Compound, Space group, System, Functional, Result, experiment
CuPt-ordered GaAs₀.₅Sb₀.₅, -, "point defect Se_As, on 1 of 7 sublattice sites", SCAN, DOS within ~0.4 eV of EF 0.113 states/eV per atom, -
PdIn, P4/mmm, under +1% of biaxial strain in the (001) plane, GGA-PBE, DOS within ~0.4 eV of EF 0.387 states/eV per atom, -
Ta2WS6, -, sheet, r²SCAN, DOS within ~0.4 eV of EF 0.478 states/eV per atom, -
hexagonal Ta₂VN₃, "P-6, hexagonal", "point defect Hf_Ta (6-fold site), 16.7% Hf doping", LDA, DOS within ~0.4 eV of EF 0.174 states/eV per atom, -
RhCuAl4, I422, -, revTPSS, DOS within ~0.4 eV of EF 0.417 states/eV per atom, -
CoAl5, P2/m, "neutral Al-on-Co antisite, under +2% of biaxial strain in the (001) plane ({111} on the underlying cubic axes), 24-atom cell", GGA-PBE, DOS within ~0.4 eV of EF 0.414 states/eV per atom, -
orthorhombic lanthanum monoselenide, "Immm, orthorhombic", -, GGA-PBEsol, DOS within ~0.4 eV of EF 0.571 states/eV per atom; intraband plasma frequency ωp (isotropic average) 5.550 eV; ρ0λ averaged over transport directions 11.61 10⁻¹⁶ Ω m², -
trigonal Zr₂TiN₃, "P-3m1, trigonal", -, GGA-PBEsol, DOS within ~0.4 eV of EF 0.357 states/eV per atom, -
orthorhombic Zr₂NbMoN₄, "Pmm2, orthorhombic", -, LDA, DOS within ~0.4 eV of EF 0.386 states/eV per atom, -
trigonal HfNbS₄, "P-3m1, trigonal", -, GGA-PBE, DOS within ~0.4 eV of EF 0.338 states/eV per atom, -
hexagonal Cu₃Sn, "P6₃/mmc, hexagonal", "point defect Ag_Cu, on 1 of 18 sublattice sites", LDA, DOS within ~0.4 eV of EF 0.254 states/eV per atom, -
CoAgAl2, P4/mmm, "Ni substituting for Co, under -3% of biaxial strain in the (001) plane (on the ordered crystal's own axes), 25% Ni", LDA, DOS within ~0.4 eV of EF 0.443 states/eV per atom; largest local magnetic moment (spin contribution) 0.021 μ_B, -
monoclinic Mn₃As₂, "C2/m, monoclinic", -, r²SCAN, DOS within ~0.4 eV of EF 0.599 states/eV per atom; spin polarisation in the vicinity of the Fermi level -26.38 %; largest local magnetic moment (spin contribution) 3.986 μ_B, "ordered moment = 4.48 μB (for Mn, give or take 0.13, the largest of four Mn sites, at 3 K, by neutron diffraction, on a powder)"
orthorhombic TaNb₂N₃, "Amm2, orthorhombic", -, r²SCAN, DOS within ~0.4 eV of EF 0.104 states/eV per atom, -
monoclinic Co₂NiSi₆, "C2/m, monoclinic", -, LDA, DOS within ~0.4 eV of EF 0.257 states/eV per atom, -
tetragonal W₂CoAl₅, "P4/mmm, tetragonal", "point defect Ga_Al (next to 8 Al and 4 W), on 1 of 20 sublattice sites", LDA, DOS within ~0.4 eV of EF 0.531 states/eV per atom; spin polarisation in the vicinity of the Fermi level -36.00 %; net magnetic moment of the simulation cell (spin only) 6.193 μ_B; largest local magnetic moment (spin contribution) 1.159 μ_B, -